formula  symmetry  system  experimental value  theory  remark  result
Ba3MnSb2O6  P-3m1  -  -  DFT-r2SCAN  -  volume 17.4 Å³/atom
YNi3  No. 12  -  YNi3 (R-3m): ordered moment = 0.065 μB (for Ni, neutron diffraction)  DFT-r2SCAN  -  density of states within about 0.4 eV of the Fermi level 0.803 states/eV per atom; spin polarisation near the Fermi level -32.31 %; largest spin moment on one atom 0.373 μB
rhombohedral β-CuCNS  -  cobalt atom occupying a copper lattice site, with 25% cobalt  -  SOGGA  -  net spin moment of the cell 2 μB; largest spin moment on one atom 1.498 μB
Ca5In  No. 123  neutral indium self-interstitial, 24-atom supercell, Ca-rich conditions  -  DFT-PBEsol  -  defect formation energy 1.25 eV
GeSi13  No. 44  -  -  DFT-r2SCAN  -  lattice constant a 3.863 Å; lattice constant b 27.01 Å; lattice constant c 5.454 Å
BaRh4Sn6  No. 121  (001) surface, film 14.4 angstroms in thickness  -  DFT-HSE06  doubtful: it includes the strain energy of another functional's geometry  surface energy 1.00 J/m2
ScZrIn  P63/mmc  -  -  DFT-PBEsol  -  volume 21.8 Å³/atom
RuPdGaAl  F-43m  -  -  MACE-MPA-0 (machine-learned potential)  -  energy of formation -0.63 eV/atom
In3AlAs4  Amm2  neutral In-on-Al antisite, 32-atom cell, from the pure elements  -  DFT-HSE06  doubtful: it includes the strain energy of another functional's geometry  defect formation energy 0.38 eV
Ag2HgGeS3Se  No. 8  (010) surface, film 11.9 angstroms in thickness  -  DFT-r2SCAN  -  surface energy 0.34 J/m2
W2MoVO8  Cmm2  (010) surface, 3.4 Å film  -  DFT-r2SCAN  doubtful  computed band gap 0.00 eV
Mo2RuCu  No. 99  -  -  MACE-MPA-0 (machine-learned potential)  -  elastic constant C11 235.5 GPa; elastic constant C12 225.2 GPa; elastic constant C13 189.3 GPa; elastic constant C33 288.4 GPa; elastic constant C44 -543.8 GPa
HfZr3Se8  No. 166  2D form, 2 monolayers  -  HSE06+D3  -  computed smallest direct gap 1.060 eV; hole mass (harmonic mean over directions) 0.196 m_e
SrAlP2O8  C2/m  -  -  DFT-PBEsol  -  density of states within about 0.4 eV of the Fermi level 0.606 states/eV per atom
Al3BAs2P2  No. 8  -  -  GAM  -  computed band gap 1.17 eV
Ti4Pt4Ge3Si  No. 8  neutral titanium vacancy defect (site 1 of 4), 36-atom host supercell, chemical potentials taken from the elemental phases  -  r2SCAN+D3(BJ)-ATM  doubtful: it includes the strain energy of another functional's geometry  defect formation energy 4.74 eV
Sb2SeTe2  No. 11  -  -  DFT (LDA)  doubtful: it includes the strain energy of another functional's geometry  energy of formation -0.13 eV/atom
Cd3Zn2S3Te2  No. 8  -  -  r2SCAN-L  -  computed widest gap near the Fermi level 0.892 eV; computed gap between filled and empty levels 0.892 eV
TiVZn4  No. 123  -  -  DFT-r2SCAN  -  energy of formation -0.12 eV/atom
Pt2Au2Cu3  No. 2  -  -  HSE12s  -  density of states within about 0.4 eV of the Fermi level 0.265 states/eV per atom
Mg2STe  I-42d  (110) surface, 10.7 Å film  -  TPSS  -  electron affinity 3.11 eV
Hf4Bi2SbAs  No. 164  silicon atom occupying an arsenic lattice site, 1 out of 4  -  DFT-r2SCAN  -  density of states within about 0.4 eV of the Fermi level 0.346 states/eV per atom
Y4Sb3S  No. 65  neutral yttrium self-interstitial, 32 atoms per supercell  -  HSE12  -  density of states within about 0.4 eV of the Fermi level 0.263 states/eV per atom
Ti3Nb3GeSi2  -  (10-10)-oriented slab, ca. 12 Å thick, in the ordered crystal's own setting, outermost Si sites occupied by Pb  -  DFT-r2SCAN  -  work function 4.25 eV
OsRuAl4  No. 26  -  -  PET-OMat-S (machine-learned potential)  -  energy of formation -0.54 eV/atom
In7GaSe6S2  No. 156  cadmium atom occupying an indium lattice site (site 2 of 7), 1 out of 21  -  SevenNet-0+D3(BJ) (machine-learned potential)  -  substitution energy 0.53 eV
ScRhCoIn  No. 216  -  -  SevenNet-0 (machine-learned potential)  -  volume 16.1 Å³/atom
Pt5Se8Te2  No. 2  chlorine atom occupying a selenium lattice site (site 1 of 4), 1 out of 16  -  rev-vdW-DF2  doubtful: it includes the strain energy of another functional's geometry  substitution energy 0.21 eV
Nb2WMo4  No. 42  -  -  DFT-PBEsol  -  computed band gap 0.00 eV
HgBiAs  -  (11-20)-oriented slab, approximately 8 Å thick, with Zn on the outermost Hg sites  -  DFT-HSE06  -  ionization energy 4.16 eV
TaRuRhGe  -  (100)-oriented slab, around 8 Å in thickness  -  SCAN+rVV10  -  density of states within about 0.2 eV of the Fermi level 0.700 states/eV per atom
ScIrBi  No. 216  (110) surface, film 9.0 angstroms in thickness  -  DFT-PBEsol  -  surface energy 1.18 J/m2